When orthorhombic CuMgO2 in No. 31 is calculated with MACE-MPA-0 (machine-learned potential), the lowest ω_opt(Γ) (< 0 if imaginary) is 79.31 1/cm.
When trigonal MoWS2Se2 in No. 156 (+1.5% equibiaxial strain in (0001)) is calculated with PBE+D3(BJ) (remark: without LO-TO splitting), the ω_max(Γ) is 431 1/cm.
Experimentally, Al (Fm-3m) has a longitudinal speed of sound of 6.26 km/s (polycrystal, 293 K), a transverse speed of sound of 3080 m/s (mean value) and a Debye temperature of 394 K (fcc). When fcc Al is calculated with CHGNet 0.3.0 (machine-learned potential), the longitudinal sound speed in the polycrystalline material is 4.848 km s⁻¹, the transverse wave speed c_T in a polycrystalline solid is 1.861 km s⁻¹ and the elastic-constant Debye temperature T_D is 246.7 K.
We ran PBE on orthorhombic Ti4HfC2N3 in No. 44 (+1% equibiaxial strain in (001)) and found that its N(E) within ~0.2 eV of E_F is 0.330 states/eV per atom, its total energy per atom referenced to zero strain is 3.550 meV/atom and its average in-plane stress (σ_xx + σ_yy)/2 (tensile > 0) is 5.614 GPa.
When orthorhombic NbTaLi2O6 in No. 38 (+1.5% equibiaxial strain in (100)) is calculated with PBE, the distance from lithium to the furthest atom in its first coordination sphere is 2.104 Å and the strain perpendicular to the (100) plane is -0.716 %.
We ran RPBE on a freestanding sheet of Mo2ZrO8 and found that its electron affinity (EA) is 5.5 eV.
When PtNiTe2 in P-3m1 is calculated with r2SCAN, the N(E) within ~0.2 eV of E_F is 0.623 states/eV per atom.
When tetragonal WHfSi2 in No. 123 is calculated with PBEsol, the N(E) within ~0.2 eV of E_F is 0.619 states/eV per atom and the Fermi velocity averaged over the Fermi surface is 3.876 10⁵ m/s.
When orthorhombic Zn2Ca in No. 74 (3 GPa) is calculated with PBEsol, the average volume per atom is 19 Å^3/atom.
We ran SevenNet-l3i5 (machine-learned potential) on monoclinic Hf3ZrO8 in No. 8 and found that its average volume per atom is 15 Å^3/atom.
When trigonal SnHfS2Se2 in No. 156 (-4.5% equibiaxial strain in (0001)) is calculated with PBE+D3(BJ), the unit cell dimension a is 3.536 Å, the unit-cell edge length c is 12.26 Å, the D_calc is 6.496 g/cm3, the ⟨d_NN⟩ is 2.568 Å, the distance from selenium to the closest atom in its first coordination shell is 2.647 Å and the distance from selenium to the furthest atom in its first coordination sphere is 2.648 Å.
We ran PBEsol on Ni2AgCuAl2 in Amm2 (+1.2% biaxial strain in the (001) plane) and found that its distance from aluminum to the furthest atom in its first coordination sphere is 3.153 Å and its strain perpendicular to the (001) plane is -0.607 %.
When cubic In3SrNaP4 in No. 215 is calculated with PBE+D4, the hole effective mass m_h* harmonically averaged over directions is 0.175 m_0, the polycrystalline shear modulus in the Voigt-Reuss-Hill approximation is 11.66 GPa, the isotropic Young's modulus in the Voigt–Reuss–Hill (VRH) scheme is 32.33 GPa, the C11 is 68.90 GPa and the C12 is 36.63 GPa.
We ran PBEsol on cubic Zn4TeO7 in No. 216 (remark: doubtful) and found that its N(E) within ~0.4 eV of E_F is 0.048 states/eV per atom.
Measurements on Bi2LuO4Cl (P4/mmm) find a volume of 16.18 Å³/atom (diffraction). We ran MACE-MPA-0 (machine-learned potential) on tetragonal Bi2LuO4Cl in No. 123 and found that its average volume per atom is 17 Å^3/atom.
When SrCaO2 in R-3m is calculated with LDA (remark: without LO-TO splitting), the ω_max(Γ) is 462 1/cm.